Calculated properties

formula  space group  functional  remark  magnetic moment per atom [Bohr magnetons per atom]  measured
CsAg3O2  P-3m1  r2SCAN+rVV10  -  0.00  -
orthorhombic MnS·H$_2$O  Pmmn, No. 59  r2SCAN+rVV10  -  0.00  -
cubic Co$_{21}$Ir$_2$B$_6$  Fm$\bar{3}$m, No. 225  r²SCAN  the magnetic order is undecided  1.10  -
tetragonal Nd$_3$Ru$_4$Os$_2$P$_6$  I4/mmm, No. 139  r²SCAN  4f moments left out  0.00  -
orthorhombic lithium metagermanate  Cmc2$_1$, No. 36  r²SCAN  -  0.00  -
orthorhombic Y$_2$MgS$_4$  Cmc2$_1$, No. 36  r²SCAN  -  0.00  -
orthorhombic gallium monochloride  Cmcm, No. 63  r2SCAN+rVV10  -  0.00  -
Cr5O6F6  C2/m  r2SCAN+U  -  0.71  -
orthorhombic MnNiSi  Pnma, No. 62  GGA-PBE  -  0.93  saturation moment per atom = 0.8733 μB (saturation magnetization)
monoclinic AgMnFeO$_4$  P2/m, No. 10  r2SCAN+U  -  0.00  -
tetragonal ZrTa$_2$Ni$_9$  I4/mmm, No. 139  r²SCAN  -  0.00  -
rhombohedral Lu$_3$RhO$_6$  R$\bar{3}$, No. 148  r2SCAN+rVV10  -  0.00  -
hexagonal Zr$_5$Pb  P$\bar{6}$2m, No. 189  r²SCAN  -  0.00  -
cubic Cu$_6$B$_{24}$S$_{13}$  F23, No. 196  r2SCANh  -  0.00  -
TlBaI3  R3c  GGA-PBE  -  0.00  -
orthorhombic MnP  Pnma  GGA-PBE  -  0.69  saturation moment per atom = 0.65 μB (saturation moment per Mn atom)
hexagonal Mn$_2$Al  P6/mmm, No. 191  GGA-PBE  -  0.00  -
cubic ordered Zr$_{1.5}$Ti$_{0.5}$Pt  Fd$\bar{3}$m, No. 227  r²SCAN  -  0.00  -
Li2FeCl4  Imma  r2SCAN+U  -  0.00  -
rhombohedral Tm$_3$NiGe$_4$  R3, No. 146  GGA-PBE  4f moments left out  0.00  -
tetragonal InNbO$_3$  I$\bar{4}$2d, No. 122  r²SCAN  -  0.00  -
triclinic SrCo$_2$ThO$_6$  P1, No. 1  r²SCAN  -  0.40  -
trigonal NaCa$_3$S$_2$Br$_3$  P3m1, No. 156  r2SCAN+rVV10  -  0.00  -
rhombohedral LuAlF$_6$  R$\bar{3}$, No. 148  r²SCAN  -  0.00  -
tetragonal LaPtAl$_3$  I4mm, No. 107  r²SCAN  -  0.00  -
rhombohedral ZrNi$_4$Cd  R$\bar{3}$m, No. 166  r²SCAN  -  0.00  -
trigonal Al$_2$TeO$_6$  P$\bar{3}$1m, No. 162  r²SCAN  -  0.00  -
tetragonal LaPtAl$_4$Si$_2$  P4/mmm, No. 123  GGA-PBE  -  0.00  -
triclinic (SBrF$_2$)(BF$_4$)  P1, No. 1  r2SCAN+D4  -  0.00  -
monoclinic Cs$_5$V$_2$Sb$_2$As$_2$  C2/m, No. 12  r2SCAN+rVV10  the magnetic order is undecided  0.27  -
monoclinic Co$_2$TiCl$_7$  P2/c, No. 13  r2SCAN+U+rVV10  the magnetic order is undecided  0.30  -
rhombohedral In$_2$AlIrS$_6$  R3, No. 146  r2SCANh  -  0.00  -